We ran PBE+U on H₄CuO₂Cl₂ (C2/m, #12) (remark: not the ground state) and found that its largest spin moment on one atom is 0.718 μB.
We ran DFT-r2SCAN on Sr₂IrCoO₆ (P1̄, #2) and found that its largest spin moment on one atom is 2.760 μB.
We ran DFT-r2SCAN on V2In3MnO9 (Ama2) and found that its largest spin moment on one atom is 4.410 μB.
When Rb4CoVO6 (Amm2) is calculated with PBE+U, the largest spin moment on one atom is 2.950 μB.
Experimentally, LaTiO3 (orthorhombically distorted perovskite, Pnma) at ambient pressure has an ordered moment of 0.46 μB (for Ti, neutron scattering). We ran DFT-PBE on LaTiO₃ (P3̄m1, #164) (at 10 GPa) and found that its largest spin moment on one atom is 0.338 μB.
When Ti₅Cr₂Rh (I4/mcm, #140) is calculated with DFT-PBE, the largest spin moment on one atom is 1.130 μB.
When K5NiP2 (P63/mmc) is calculated with DFT-PBE, the largest spin moment on one atom is 0.610 μB.
When Li₁₆Hf₆Fe₇ (Fm3̄m, #225) is calculated with DFT-PBE, the largest spin moment on one atom is 2.810 μB.
When CaCr₄S₈ (R3̄m, #166) (spins ferromagnetic) is calculated with DFT-PBEsol, the largest spin moment on one atom is 2.416 μB.
When BeCo₂O₃ (Imm2, #44) is calculated with WC, the largest spin moment on one atom is 2.033 μB.
We ran DFT-PBE on Ca₃FeBSi₂ (C2/m, #12) and found that its largest spin moment on one atom is 1.480 μB.
When FeSbO₄ (F222, #22) (+1.6% biaxial strain in the (100) plane) is calculated with DFT-PBE, the largest spin moment on one atom is 3.612 μB, the energy relative to the unstrained cell is 5.810 meV/atom and the mean in-plane stress, positive in tension is 4.424 GPa.
When FeBF₅ (P4/n, #85) is calculated with DFT-r2SCAN, the largest spin moment on one atom is 3.700 μB.
We ran DFT (LDA) on GdScAlN₃ (Imm2, #44) and found that its largest spin moment on one atom is 6.737 μB.
When AuVF₄ (Pmmn, #59) is calculated with PBE+U, the largest spin moment on one atom is 1.890 μB.
We ran DFT-PBE on Na₃FeO₄ (Pmn2₁, #31) (+1.6% biaxial strain in the (001) plane, other dimensions held) and found that its largest spin moment on one atom is 2.105 μB.
When Mn₂OS (R3̄m, #166) (spins alternating (10-11) planes) is calculated with DFT-PBEsol, the largest spin moment on one atom is 4.043 μB and the energy relative to the ferromagnetic start is -133.0 meV per Mn atom.
When CuAlCr4S8 (F-43m) at ambient pressure is measured, the ordered moment is 2.2 μB (for Cr, 2 K, powder neutron diffraction). We ran DFT-PBEsol on CuAlCr₄S₈ (F4̄3m, #216) (at 9 GPa) and found that its largest spin moment on one atom is 3.199 μB.
When EuBrI (Pnma, #62) is calculated with PBE+U, the largest spin moment on one atom is 6.740 μB.
When NaCoHf₂F₁₁ (C2/m, #12) is calculated with DFT-r2SCAN, the largest spin moment on one atom is 2.800 μB.
We ran rVV10 on MnNBr (P6̄m2, #187) (at 3 GPa) (remark: not the ground state) and found that its largest spin moment on one atom is 4.277 μB.
We ran r2SCAN+rVV10 on ScBi₂FeO₆ (R3, #146) (+4.5% shear strain between [11-20] and [0001]) (remark: not the ground state) and found that its largest spin moment on one atom is 3.847 μB.
When Cu₂Mn₃NbO₈ (P6₃mc, #186) is calculated with PBE+U, the largest spin moment on one atom is 4.210 μB.
We ran DFT-PBE on LaNi₁₂C₆ (R3̄m, #166) and found that its largest spin moment on one atom is 0.000 μB.